First-principles data

rhombohedral PbTa2O6 [R-3m, #166]
functional: HSE06
calculated least direct gap: 4.66 eV

tetragonal Ca2AgAuTi4O12 [P42/nmc, #137]
functional: r²SCAN
calculated least direct gap: 0.58 eV

monoclinic PrNbO4
functional: HSE06
remark: 4f levels left out
calculated least direct gap: 5.43 eV

tetragonal ZnMn2WN4 [I-4, #82]
functional: HSE06
calculated least direct gap: 2.80 eV
density: 6.77 g/cm³
energy above competing phases: -57 meV/atom

monoclinic ZnGa2GeN4 [Pc, #7]
functional: r²SCAN
calculated least direct gap: 2.09 eV
expt.: ZnGa2GeN4 (alloy, P63mc): band gap 3.02 eV

hexagonal ZnMoN2 [P63mc, #186]
functional: HSE06
calculated least direct gap: 2.07 eV

SrMg3SnN4 [P42/m]
functional: r²SCANh
calculated least direct gap: 2.64 eV
density: 4.42 g/cm³
energy above competing phases: -27 meV/atom

orthorhombic TiNF [Pmmn, #59]
functional: HSE06
calculated least direct gap: 1.71 eV

Ca3AgHClF3 [Imm2]
functional: r²SCAN
calculated least direct gap: 1.26 eV

cubic Ba6CeO8 [Fm-3m, #225]
functional: HSE06
calculated least direct gap: 4.22 eV

kyanite (Al2SiO5) [P-1, #2]
functional: HSE06
calculated least direct gap: 7.83 eV
density: 3.67 g/cm³
energy above competing phases: 12 meV/atom
expt.: band gap 9.4 eV (kyanite, 300 K, normal-incidence specular reflectance), density 3.6 g/cm³ (kyanite, from specific gravity)

B2O3 [Cmcm]
functional: HSE06
calculated least direct gap: 7.64 eV

ruarsite (RuAsS)
functional: HSE06
calculated least direct gap: 2.02 eV
calculated band gap with spin-orbit coupling: 1.56 eV
density: 7.24 g/cm³
energy above competing phases: 12 meV/atom
expt.: optical gap 1.2 eV (arsenopyrite type, 298 K, approximate, diffuse reflectance), density 7.08 g/cm³ (ruarsite)

monoclinic CsSi8H [P2/m, #10]
functional: HSE06
calculated least direct gap: 1.28 eV

rhombohedral ZnBeSiO4 [R-3, #148]
functional: HSE06
calculated least direct gap: 5.00 eV

LaSn3SiP3S12 [P1]
functional: HSE06
calculated least direct gap: 2.65 eV
calculated band gap with spin-orbit coupling: 2.52 eV

cubic Sc2RuSn [F-43m, #216]
functional: r²SCAN
calculated least direct gap: 0.97 eV

rutile SnO2
functional: HSE06
calculated least direct gap: 2.93 eV
calculated band gap with spin-orbit coupling: 2.93 eV
density: 6.94 g/cm³
energy above competing phases: -458 meV/atom
expt.: band gap 3.47 eV (298 K), band gap 3.5 eV (approximate), density 6.95 g/cm³ (cassiterite, single crystal)

orthorhombic PdPS [Pbcn, #60]
functional: HSE06
calculated least direct gap: 1.97 eV
expt.: band gap 1.4 eV (single crystal, 300 to 450 K, thermal gap, twice the activation energy, resistivity vs temperature)

rhombohedral CaGe3Se4 [R3, #146]
functional: B3LYP
calculated least direct gap: 2.41 eV
calculated band gap with spin-orbit coupling: 2.37 eV
density: 4.27 g/cm³
energy above competing phases: 24 meV/atom

paraelectric LiTaO3
functional: HSE06
calculated least direct gap: 4.89 eV
expt.: LiTaO3 (R3c): smallest direct gap 4.9 eV (298 K)

rhombohedral Sr3Bi2O6 [R3c, #161]
functional: r²SCANh
calculated least direct gap: 3.81 eV
density: 6.55 g/cm³
energy above competing phases: 161 meV/atom

monoclinic GaBO3 [P21, #4]
functional: HSEsol
calculated least direct gap: 6.28 eV
density: 4.23 g/cm³
energy above competing phases: 66 meV/atom

Ga2PSe [P42/m]
functional: r²SCAN+rVV10
calculated least direct gap: 1.76 eV

tetragonal KGa2VO6 [I41/a, #88]
functional: r²SCAN+U
calculated least direct gap: 3.42 eV

monoclinic K3WN3 [C2/m, #12]
functional: HSE06
calculated least direct gap: 2.24 eV

CsTa(BO3)2 [R-3m]
functional: HSE06
calculated least direct gap: 4.56 eV
calculated band gap with spin-orbit coupling: 4.52 eV

SrPbNdCoTi2O9 [P3c1]
functional: HSE06
remark: 4f levels left out
calculated least direct gap: 3.76 eV
calculated band gap with spin-orbit coupling: 3.62 eV

beta-TaON [P21/c]
functional: r²SCANh
calculated least direct gap: 3.30 eV
calculated band gap with spin-orbit coupling: 3.06 eV
density: 11.02 g/cm³
energy above competing phases: -55 meV/atom
expt.: smallest direct gap 2.67 eV (powder, optical), band gap 2.29 eV

rhombohedral TlCu3In6SnTe13 [R3, #146]
functional: r²SCAN+rVV10
calculated least direct gap: 0.63 eV

monoclinic ordered BeSiAs0.5P1.5 [C2, #5]
functional: HSE06
calculated least direct gap: 1.76 eV
density: 2.94 g/cm³
energy above competing phases: 5 meV/atom

monoclinic CuB3SeS3 [C2/m, #12]
functional: r²SCAN
calculated least direct gap: 1.60 eV